Simulation summary

## BaBe$_2$(BO$_3$)$_2$ (Fddd, no. 70)
r²SCAN results
wavenumber shift per unit pressure of the highest-lying mode: 5.2 cm-1/GPa
−d ln ω$_{max}$/d ln V: 0.31
smallest Gruneisen parameter of phonon modes at 50 cm-1 and above: -0.32
bulk modulus: 82 GPa

## hexagonal TlNiF3 (P63/mmc)
r²SCAN+U results
wavenumber shift per unit pressure of the highest-lying mode: 11.0 cm-1/GPa
−d ln ω$_{max}$/d ln V: 1.61
smallest Gruneisen parameter of phonon modes at 50 cm-1 and above: 0.0
bulk modulus: 75 GPa

## La$_3$GaO$_6$ (Cmc2$_1$, no. 36)
r²SCAN results
wavenumber shift per unit pressure of the highest-lying mode: 4.0 cm-1/GPa
−d ln ω$_{max}$/d ln V: 0.76
smallest Gruneisen parameter of phonon modes at 50 cm-1 and above: 0.2
bulk modulus: 123 GPa

## Ba$_2$Ir$_3$O$_8$ (C2/m, no. 12)
r²SCAN results
wavenumber shift per unit pressure of the highest-lying mode: 4.0 cm-1/GPa
−d ln ω$_{max}$/d ln V: 0.69
smallest Gruneisen parameter of phonon modes at 50 cm-1 and above: -0.3
bulk modulus: 111 GPa

## RbMg(CO$_3$)F (P-62m, no. 189)
r²SCAN results
wavenumber shift per unit pressure of the highest-lying mode: 6.0 cm-1/GPa
−d ln ω$_{max}$/d ln V: 0.27
smallest Gruneisen parameter of phonon modes at 50 cm-1 and above: -0.4
bulk modulus: 69 GPa

## CdTe (P6$_4$22, no. 181)
r²SCAN+rVV10 results
wavenumber shift per unit pressure of the highest-lying mode: 6.9 cm-1/GPa
−d ln ω$_{max}$/d ln V: 2.00
smallest Gruneisen parameter of phonon modes at 50 cm-1 and above: 1.4
bulk modulus: 48 GPa
experiment: CdTe (cubic ZnS type, F-43m): bulk modulus = 42 GPa (mean cation polyhedral modulus, equals crystal's by symmetry)

## GdOs$_2$CP (Cmcm, no. 63)
r²SCAN results
wavenumber shift per unit pressure of the highest-lying mode: 4.5 cm-1/GPa
−d ln ω$_{max}$/d ln V: 1.05
smallest Gruneisen parameter of phonon modes at 50 cm-1 and above: 0.43
bulk modulus: 223 GPa

## Ga$_5$P$_3$Se$_3$ (Pmm2, no. 25)
r²SCAN results
wavenumber shift per unit pressure of the highest-lying mode: 6.9 cm-1/GPa
−d ln ω$_{max}$/d ln V: 1.06
smallest Gruneisen parameter of phonon modes at 50 cm-1 and above: -0.4
bulk modulus: 59 GPa

## ordered Bi$_2$Te$_{1.5}$Se$_{1.5}$ (R3m, no. 160)
r²SCAN+rVV10 results
wavenumber shift per unit pressure of the highest-lying mode: 2.9 cm-1/GPa
−d ln ω$_{max}$/d ln V: 0.50
smallest Gruneisen parameter of phonon modes at 50 cm-1 and above: 0.2
bulk modulus: 29 GPa

## FeCo$_3$Al$_4$ (P4/mmm, no. 123)
r²SCAN results
wavenumber shift per unit pressure of the highest-lying mode: 3.9 cm-1/GPa
−d ln ω$_{max}$/d ln V: 1.56
smallest Gruneisen parameter of phonon modes at 50 cm-1 and above: 1.42
bulk modulus: 161 GPa

## C40 TaSi$_2$
r²SCAN results
wavenumber shift per unit pressure of the highest-lying mode: 3.0 cm-1/GPa
−d ln ω$_{max}$/d ln V: 1.40
smallest Gruneisen parameter of phonon modes at 50 cm-1 and above: 1.0
bulk modulus: 195 GPa
experiment: bulk modulus = 192.5 GPa (295 K, resonant ultrasound spectroscopy)

## CoSb$_2$O$_4$ (P4$_2$/m, no. 84)
r²SCAN+U results
wavenumber shift per unit pressure of the highest-lying mode: 6.2 cm-1/GPa
−d ln ω$_{max}$/d ln V: 0.49
smallest Gruneisen parameter of phonon modes at 50 cm-1 and above: -3.2
bulk modulus: 58 GPa

## Cu3Al (Pmmn)
r²SCAN results
wavenumber shift per unit pressure of the highest-lying mode: 4.0 cm-1/GPa
−d ln ω$_{max}$/d ln V: 1.94
smallest Gruneisen parameter of phonon modes at 50 cm-1 and above: 1.5
bulk modulus: 152 GPa

## Ag$_2$MgSnS$_4$ (I-4, no. 82)
r²SCAN results
wavenumber shift per unit pressure of the highest-lying mode: 8.8 cm-1/GPa
−d ln ω$_{max}$/d ln V: 1.42
smallest Gruneisen parameter of phonon modes at 50 cm-1 and above: 0.1
bulk modulus: 57 GPa

## TiRuSi (Pnma, no. 62)
r²SCAN results
wavenumber shift per unit pressure of the highest-lying mode: 3.4 cm-1/GPa
−d ln ω$_{max}$/d ln V: 1.52
smallest Gruneisen parameter of phonon modes at 50 cm-1 and above: -1.4
bulk modulus: 196 GPa

## Cu$_{12}$As$_4$S$_{13}$ (I-43m, no. 217)
r²SCAN results
wavenumber shift per unit pressure of the highest-lying mode: 4.5 cm-1/GPa
−d ln ω$_{max}$/d ln V: 0.84
smallest Gruneisen parameter of phonon modes at 50 cm-1 and above: -1.0
bulk modulus: 71 GPa

## Tb$_3$Mn$_3$Ga$_2$Si (P-62m, no. 189)
r²SCAN results
wavenumber shift per unit pressure of the highest-lying mode: 6.5 cm-1/GPa
−d ln ω$_{max}$/d ln V: 1.75
smallest Gruneisen parameter of phonon modes at 50 cm-1 and above: 0.8
bulk modulus: 77 GPa

## AgZnScF$_6$ (P-31c, no. 163)
r²SCAN results
wavenumber shift per unit pressure of the highest-lying mode: 4.5 cm-1/GPa
−d ln ω$_{max}$/d ln V: 0.35
smallest Gruneisen parameter of phonon modes at 50 cm-1 and above: -3.6
bulk modulus: 43 GPa

## Sc3AsO7 (C2221)
r²SCAN results
wavenumber shift per unit pressure of the highest-lying mode: 4.7 cm-1/GPa
−d ln ω$_{max}$/d ln V: 0.99
smallest Gruneisen parameter of phonon modes at 50 cm-1 and above: -5.6
bulk modulus: 184 GPa

## MnO(SeO$_4$) (C2/c, no. 15)
r²SCAN+U results
wavenumber shift per unit pressure of the highest-lying mode: 5.7 cm-1/GPa
−d ln ω$_{max}$/d ln V: 0.49
smallest Gruneisen parameter of phonon modes at 50 cm-1 and above: 0.1
bulk modulus: 78 GPa

## GaP
r²SCAN results
wavenumber shift per unit pressure of the highest-lying mode: 5.0 cm-1/GPa
−d ln ω$_{max}$/d ln V: 1.23
smallest Gruneisen parameter of phonon modes at 50 cm-1 and above: 1.23
bulk modulus: 88 GPa
experiment: bulk modulus = 88.7 GPa (zincblende)

## CdAl$_4$As$_4$S (R3m, no. 160)
r²SCAN results
wavenumber shift per unit pressure of the highest-lying mode: 6.8 cm-1/GPa
−d ln ω$_{max}$/d ln V: 1.08
smallest Gruneisen parameter of phonon modes at 50 cm-1 and above: -1.0
bulk modulus: 73 GPa

## ordered ZnTe$_{0.25}$Se$_{0.5}$S$_{0.25}$ (I-42m, no. 121)
r²SCAN results
wavenumber shift per unit pressure of the highest-lying mode: 8.7 cm-1/GPa
−d ln ω$_{max}$/d ln V: 1.89
smallest Gruneisen parameter of phonon modes at 50 cm-1 and above: -0.9
bulk modulus: 64 GPa

## Li$_7$TaO$_6$ (R3, no. 146)
r²SCAN results
wavenumber shift per unit pressure of the highest-lying mode: 6.5 cm-1/GPa
−d ln ω$_{max}$/d ln V: 0.89
smallest Gruneisen parameter of phonon modes at 50 cm-1 and above: 0.86
bulk modulus: 103 GPa